Compound	Space group	System	experimental value	Method	Calculated band gap [eV]
hexagonal Pd2Ge	P-62m	(10-10) surface, 11.6 Å film	-	DFT-PBE	0.0
MoSSe	Cm	sheet, 1 layer	MoSSe (P3m1): band gap = 1.96 eV (film, 1 layer, 13 K, scanning tunnelling spectroscopy)	GLLB-SC	2.1
SnSb2Te4	R-3m	sheet, 1 layer	-	HSE03	0.8
RuNi	-	(100) film, about 8 Å thick ({111} on the underlying cubic axes)	-	DFT-PBEsol	0.0
δ′-Ti2N	I41/amd	(110) surface, 7.3 Å film	-	vdW-DF-cx	0.0
RbNa3F4	No. 221	-	-	HSE06@PBE	6.8
LiC	No. 71	(010) surface, 12.1 Å thick	-	HSE06@PBE	4.0
AgAl3	No. 187	(11-20) surface, 4.3 Å thick	-	DFT (LDA)	0.0
zinc silicon nitride	No. 160	(11-20) surface, 9.2 Å thick	-	PBE0@PBE	3.2
HgZnBiBr	No. 156	(11-20) surface, 4.7 Å thick	-	DFT-PBE	1.3
CsCl-type ScRh	-	(110) surface, 9.0 Å thick	bulk ScRh (CsCl type, Pm-3m): band gap = 0 eV (a metal, no gap)	DFT (LDA)	0.0
MgCdSSe	No. 156	(11-20) surface, 12.5 Å thick	-	PBE0@PBE	3.4